DFT results

## NaCu3O2 (R-3m)
SevenNet-0 (machine-learned potential) results
shear modulus (Hill average): 3.49 GPa
Young's modulus (Hill average): 10.31 GPa
elastic constant C11: 81.32 GPa
elastic constant C12: 77.59 GPa
elastic constant C13: 61.82 GPa
elastic constant C33: 70.37 GPa

## rhombohedral LiFe₆Ge₄ (R3̄m, rhombohedral), (0001) in-plane biaxial strain of -1.5%
PET-OMat-S (machine-learned potential) results
volume: 12.6 Å³ per atom
experiment: unstrained LiFe6Ge4 (R-3m): volume = 13.13 Å³/atom (diffraction)

## tetragonal Li₂SrTa₂Te₇ (I4/mmm, tetragonal)
DFT-PBE results
formation energy: -0.43 eV per atom

## orthorhombic Sr₂ZrTiO₆ (Amm2, orthorhombic), starting from the Amm2 structure
DFT (LDA) results
remark: doubtful
electron effective mass: 0.77 electron masses

## SrPbTi2O6 (Pmm2), at 16 GPa
DFT-PBE results
longest distance from Ti to its first shell of neighbours: 1.941 Å
change in volume: -17.52 %

## SnMoSe2Te2 (P-6m2)
PBE+D3(BJ) results
volume: 24.0 Å³ per atom

## ZrTiSe4 (P-4m2), at 2 GPa
DFT-PBEsol results
remark: doubtful
density of states within about 0.2 eV of the Fermi level: 0.137 states/eV per atom

## TeSe5 (C2), +2.4% biaxial strain in the (001) plane
PBE+D3(BJ) results
hole mass (harmonic mean over directions): 0.218 m_e
energy relative to the unstrained cell: 1.937 meV/atom
mean in-plane stress, positive in tension: 0.672 GPa

## monoclinic Zr₂As₃NS₁₂ (Pm, monoclinic)
r2SCAN+rVV10 results
remark: doubtful
hole mass (harmonic mean over directions): 0.971 m_e

## trigonal ZrTaAlC (P3̄m1, trigonal)
DFT-PBEsol results
volume: 15.5 Å³ per atom

## orthorhombic ordered Mg₀.₇₅Zn₀.₂₅O (Pmmm, orthorhombic), ε_[100] = -1%, uniaxial
DFT-PBEsol results
lattice constant a: 2.963 Å
lattice constant b: 4.238 Å
lattice constant c: 5.980 Å
density: 4.474 g/cm³
mean distance to the nearest neighbour: 2.097 Å
shortest distance from Zn to its first shell of neighbours: 2.119 Å

## rock-salt LiI
PBE+D3(BJ) results
mean electronic relative permittivity: 4.332
long-wavelength refractive index (mean over directions): 2.081
birefringence (extraordinary less ordinary index): 0.000
experiment: electronic permittivity = 3.8 (tabulated), refractive index = 1.955 (at 589 nm, 298 K)

## AlOCl, two-dimensional (2D) nanosheet, keeping the FeOCl lattice
WC results
electron affinity: 2.49 eV

## orthorhombic In₂GaAsSb₂ (Pmn2₁, orthorhombic), ε_[100] = +1.2%, uniaxial
PET-OMat-S (machine-learned potential) results
volume: 32.1 Å³ per atom

## GaAlSb2 (P3m1)
PBE+D3 results
hole mass (harmonic mean over directions): 0.105 m_e

## orthorhombic CrFePtNi (Pmm2, orthorhombic)
revTPSS results
magnetic moment: 0.00 μB per atom

## L12 PtCu₃
DFT-PBE results
volume: 13.0 Å³ per atom

## rhombohedral BiSbSe₂Te (R3m, rhombohedral)
GW (G0W0 from PBEsol) results
computed band gap: 0.57 eV
experiment: BiSbSe2Te (phase not stated): band gap = 0.3 eV (single crystal, approximate, bulk gap of topological insulator)

## rhombohedral InGaScAlO₆ (R3, rhombohedral), ε_[0001] = -1%, uniaxial
CHGNet 0.3.0 (machine-learned potential) results
energy relative to the unstrained cell: 0.573 meV/atom
uniaxial stress, positive in tension: -1.671 GPa

## B-Nb₂O₅
DFT (LDA) results
formation energy: -3.08 eV per atom
experiment: Nb2O5 (phase not stated): formation enthalpy = -463.2 kcal/mol (298 K)

## hexagonal VMoN₂ (P6̄m2, hexagonal)
DFT-PBEsol results
formation energy: -0.97 eV per atom

## trigonal Nb₂Mo₂S₅Se₃ (P3m1, trigonal)
GFN1-xTB (tight binding) results
volume: 17.7 Å³ per atom

## trigonal TaWMoP₃ (P3m1, trigonal), ε_[0001] = +1.5%, uniaxial
DFT (LDA) results
energy relative to the unstrained cell: 3.616 meV/atom
uniaxial stress, positive in tension: 5.448 GPa

## Lu2GaScO6 (P-6m2)
DFT (LDA) results
electron effective mass: 0.84 electron masses

## BeTe (Fm-3m)
DFT-PBEsol results
formation energy: 0.10 eV per atom

## scheelite-type AgTcO₄, at 3 GPa
BLYP results
electron effective mass: 1.03 electron masses

## rhombohedral Zn₂TiGeO₆ (R3, rhombohedral)
DFT-HSE06 results
computed smallest direct gap: 4.698 eV

## rhombohedral Ag₂VNbO₆ (R3, rhombohedral)
DFT-PBE results
formation energy: -1.67 eV per atom

## hexagonal GaInO₃ (P6₃/mmc, hexagonal), keeping the ScInO₃ lattice
GW (G0W0 from PBEsol) results
computed smallest direct gap: 1.605 eV
experiment: unstrained GaInO3 (β-Ga2O3 type, C2/m): band gap = 3.3 eV (approximate)

## tetragonal HfZr₃Au₆In₆ (I4̄2m, tetragonal), (001) in-plane biaxial strain of -2.4%
PET-OMat-S (machine-learned potential) results
volume: 20.2 Å³ per atom

## orthorhombic Ca₃ZnO₄ (Imm2, orthorhombic)
DFT-PBE results
formation energy: -2.47 eV per atom

## rhombohedral BeHg₂Cd₂Te₅ (R3m, rhombohedral)
PBEsol+D3(BJ) results
hole mass (harmonic mean over directions): 0.128 m_e